With hybrid DFT (HSE06), we obtain for ZnSn5 [#65] a density of states within about 0.2 eV of the Fermi level of 0.420 states/eV per atom.
Calculations on PtCuGa [#194] with MACE-MPA-0 (machine-learned potential) yield a shear modulus (Hill average) of 41.83 GPa, a Young's modulus (Hill average) of 116.0 GPa, an elastic constant C11 of 247.1 GPa, an elastic constant C12 of 159.2 GPa, an elastic constant C13 of 94.84 GPa and an elastic constant C33 of 339.6 GPa.
With DFT (r2SCAN), we obtain for K2TeSe3 [#9] (remark: doubtful: it relaxed to a cell whose proportions differ from the given one's by over 8%) a formation energy of -0.84 eV/atom.
With OFR2, we obtain for ScPdGa [#63] a density of states within about 0.2 eV of the Fermi level of 0.435 states/eV per atom.
With SCAN, we obtain for Ga4P2AsSb [Pmm2] a mean electron effective mass of 0.07 m_e.
Calculations on MgZnO2 [#160] (4 GPa) with hybrid DFT (HSE06) yield a computed smallest direct gap of 3.480 eV. When MgZnO2 (alloy, P63mc) is measured, the band gap is 4.5 eV (film).
Calculations on Fr2WOCl5 [#107] (under biaxial strain of +3% in the (001) plane) with PET-MAD-S 1.6 (machine-learned potential) yield a volume of 30.6 Å³/atom.
Calculations on TaTiPd2 [#99] with r2SCAN+SOC yield a volume of 16.0 Å³/atom.
Calculations on KAsF6 [R-3] (on the lattice of KPF6) with LAK yield a computed band gap of 6.58 eV.
Calculations on Pt3P2 [#115] with MACE-MPA-0 (machine-learned potential) yield a volume of 15.7 Å³/atom.
With DFT (r2SCAN), we obtain for BaPd2P4 [#139] a formation energy of -0.76 eV/atom.
With DFT (PBEsol), we obtain for Mn3ZnC [#221] (remark: doubtful: two programs disagree under PBEsol) a density of states within about 0.4 eV of the Fermi level of 0.919 states/eV per atom.